DFT results

r2SCAN predicts that Al2BAs3 in I-4m2 (remark: without LO-TO splitting) has a highest zone-center phonon of 590 cm-1.
PET-OMAD-S (machine-learned potential) gives Al<sub>7</sub>PSb<sub>6</sub> in I-4m2, No. 119 (remark: without LO-TO splitting) a highest zone-center phonon of 374 cm-1.
In experiments on unstrained GaN (F-43m), the highest zone-centre phonon is 552 cm⁻¹. LDA gives B1 GaN (+3% biaxial strain in the (110) plane) (remark: without LO-TO splitting) a highest zone-center phonon of 223 cm-1.
r2SCAN gives TaPd<sub>5</sub> in Cmmm, No. 65 (+0.8% biaxial strain in the (010) plane) (remark: without LO-TO splitting) a highest zone-center phonon of 211 cm-1.
PBEsol predicts that BePb<sub>2</sub>SSe<sub>2</sub> in P-3m1, No. 164 (remark: without LO-TO splitting) has a highest zone-center phonon of 313 cm-1.
HSE06 gives InAlP<sub>2</sub> in P-4m2, No. 115 (at 1 GPa) (remark: without LO-TO splitting) a highest zone-center phonon of 440 cm-1.
GFN1-xTB (tight binding) gives Al<sub>5</sub>P<sub>4</sub>Sb in Imm2, No. 44 (remark: without LO-TO splitting) a highest zone-center phonon of 431 cm-1.
r2SCAN predicts that Fe3PtNi2 in P3m1 (remark: without LO-TO splitting) has a highest zone-center phonon of 306 cm-1.
r2SCAN gives CuAs3O8 in C2/m (remark: without LO-TO splitting) a highest zone-center phonon of 941 cm-1.
PBEsol predicts that NaAg<sub>3</sub>TiS<sub>4</sub> in P-43m, No. 215 (remark: without LO-TO splitting) has a highest zone-center phonon of 390 cm-1.
MEAM (force field) predicts that L10 CoPt in P4/mmm (-2% uniaxial strain along [001]) (remark: without LO-TO splitting) has a highest zone-center phonon of 228 cm-1.
r2SCAN gives MoSi2-type Au<sub>2</sub>Al in I4/mmm, No. 139 (+0.8% uniaxial strain along [110]) (remark: without LO-TO splitting) a highest zone-center phonon of 197 cm-1.
PBEsol+D3(BJ) predicts that SbBr<sub>3</sub> in P-1, No. 2 (remark: doubtful; without LO-TO splitting) has a highest zone-center phonon of 213 cm-1.
AM05 gives NiPt in P4/mmm, No. 123 (on the lattice of RuPt) (remark: without LO-TO splitting) a highest zone-center phonon of 161 cm-1.
CAM-B3LYP gives NaAlAsH in P6<sub>3</sub>mc, No. 186 (on the lattice of NaAlPH) (remark: without LO-TO splitting) a highest zone-center phonon of 1736 cm-1.
r2SCAN predicts that MgCdSi<sub>2</sub>As<sub>4</sub> in I-4, No. 82 (+1.2% uniaxial strain along [110]) (remark: without LO-TO splitting) has a highest zone-center phonon of 390 cm-1.